In the lab, CdS4Tm2 (Fd-3m) shows a = 11.1 Å (spinel). We ran LDA on CdS4Tm2 thiospinel and found that its a-axis length is 10.898 Å. We ran HSE06+D3 on Heusler AlNi2Zr and found that its E_f is -0.68 eV per atom. When the barium chromium oxide Ba3Cr2O8 (R-3m) is calculated with PBEsol, the μ_spin(Cr) is 0.70 Bohr magnetons. When Mn3B4 (Immm) is measured, the ordered moment is 0.44 μB (powder, for Mn, Mn at 4(g) site, neutron diffraction). We ran HSEsol on the manganese boride Mn3B4 (Immm) and found that its μ_spin(Mn) is 2.90 Bohr magnetons. When HT-CoLiO2 (geometry optimized at the r²SCAN+U level) is calculated with PBEsol-1/2, the calculated VBM–CBM gap is 1.25 eV. Experimentally, YH2 (Fm-3m) has a volume of 11.71 Å³/atom (diffraction). We ran rev-vdW-DF2 on delta-YH2 (Fm-3m) and found that its cell volume per atom is 11.7 Å³ per atom. In experiments on Ta (Im-3m), the volume is 18.06 Å³/atom (diffraction). When Ta (Im-3m) is calculated with r2SCANh, the cell volume per atom is 18.0 Å³ per atom. Experimentally, O3Y2 (Ia-3) has a volume of 14.81 Å³/atom (diffraction). When bixbyite O3Y2 is calculated with revPBE+D3, the cell volume per atom is 14.9 Å³ per atom. When rock-salt YS (Fm-3m) is calculated with vdW-DF-cx, the E_f is -2.18 eV per atom. Measurements on MnS2 (Pa-3) find a bulk modulus of 76 GPa (hauerite, powder, isothermal, static compression). We ran PBE0 on hauerite (MnS2) (Pa-3) and found that its bulk elastic modulus is 67 GPa. Experimentally, GaLiSe2 (Pna21) has a volume of 22.98 Å³/atom (diffraction). We ran rev-vdW-DF2 on β-NaFeO2-type GaLiSe2 and found that its cell volume per atom is 23.6 Å³ per atom. When Zr2Ni (I4/mcm) is measured, a = 6.509, c = 5.259 Å (303 K, powder XRD). We ran optB88-vdW on C16 Zr2Ni (I4/mcm) and found that its a-axis length is 6.482 Å and its lattice constant c is 5.214 Å. Measurements on As3Rh (Im-3) find a bulk modulus of 130 GPa (skutterudite). When skutterudite As3Rh is calculated with r2SCAN+rVV10, the bulk elastic modulus is 133 GPa. Experiment gives BaO3Ti (Pm-3m) a = 4.01 Å (cubic, above 120 C). When cubic perovskite BaO3Ti is calculated with r2SCAN+D4, the a-axis length is 3.986 Å. We ran r2SCAN0 on β-B2HfO5 and found that its E_f is -3.12 eV per atom. We ran HSEsol on scheelite-type MoO4Sr and found that its high-frequency dielectric constant ε_∞ is 3.38. In experiments on CuI (F-43m), the zone-centre TO phonon is 124 cm⁻¹ (zincblende). When gamma-CuI (F-43m) is calculated with r2SCAN, the zone-center transverse-optic mode frequency ω_TO is 130 1/cm. When B2Tb (P6/mmm) is measured, a = 3.28, c = 3.86 Å (hexagonal). We ran revTPSS on AlB2-type B2Tb and found that its a-axis length is 3.281 Å and its lattice constant c is 3.873 Å. In the lab, CdGeP2 (I-42d) shows a band gap of 1.8 eV. We ran QSGW with the vertex on chalcopyrite CdGeP2 (I-42d) (at the r2SCAN geometry) and found that its calculated direct gap E_g^dir is 1.68 eV. As measured, F3KMn (Pm-3m) has a = 4.189 Å (cubic perovskite, 298 K). We ran MS2 on cubic F3KMn and found that its a-axis length is 4.192 Å. In experiments on AlCl3 (C2/m), the cohesive energy is 333.6 kcal/mol. When AlCl3 (C2/m) (on the r2SCAN+rVV10 structure) is calculated with RPA, the cohesion energy is 3.51 eV per atom. When intermetallic Y5Pb3 (P63/mcm) is calculated with BLYP, the magnetization M is 0.00 Bohr magnetons per atom. Measurements on IrSi3 (P63mc) find a volume of 13.57 Å³/atom (diffraction). When the iridium silicide IrSi3 (P63mc) is calculated with r2SCAN0, the cell volume per atom is 15.0 Å³ per atom. We ran rVV10 on orthorhombic ZnSiN2 (Pna21) and found that its cell volume per atom is 10.7 Å³ per atom. When the osmium oxide OsO2 (P42/mnm) is calculated with revPBE, the calculated VBM–CBM gap is 0.00 eV. As measured, TlInSe2 (I4/mcm) has a = 8.064, c = 6.833 Å (diffraction). We ran r2SCAN+rVV10 on tetragonal TlInSe2 (I4/mcm) and found that its a-axis length is 8.060 Å and its lattice constant c is 6.859 Å. As measured, AuCl3Cs (I4/mmm) has a volume of 30.49 Å³/atom (diffraction). We ran SCAN on tetragonal AuCl3Cs perovskite (I4/mmm) and found that its cell volume per atom is 30.3 Å³ per atom. Experimentally, C2CaMgO6 (R-3) has a C33 of 113 GPa (dolomite, 298 K) and a C44 of 39.8 GPa (ultrasonic). We ran revPBE on dolomite C2CaMgO6 (R-3) and found that its stiffness matrix element C33 is 98.6 GPa, its stiffness matrix element C44 is 32.8 GPa and its stiffness matrix element C66 is 57.3 GPa. When CoGa2O4 (Imma) (on the r2SCAN+U structure) is calculated with r2SCANh, the calculated direct gap E_g^dir is 2.06 eV. In experiments on BiFeO3 (R3c), the bulk modulus is 100 GPa (powder, synchrotron XRD in a diamond anvil cell at room temperature). We ran vdW-DF-cx, Reuss's bound, as under hydrostatic pressure on rhombohedral BiFeO3 and found that its bulk elastic modulus is 112 GPa. When intermetallic PrPt (Pnma) is calculated with r2SCANh, the a-axis length is 7.393 Å, the unit-cell edge length b is 4.644 Å and the lattice constant c is 5.731 Å. As measured, Tc (P63/mmc) has a bulk modulus of 281 GPa. We ran B3LYP on hcp Tc (P63/mmc) and found that its bulk elastic modulus is 306 GPa.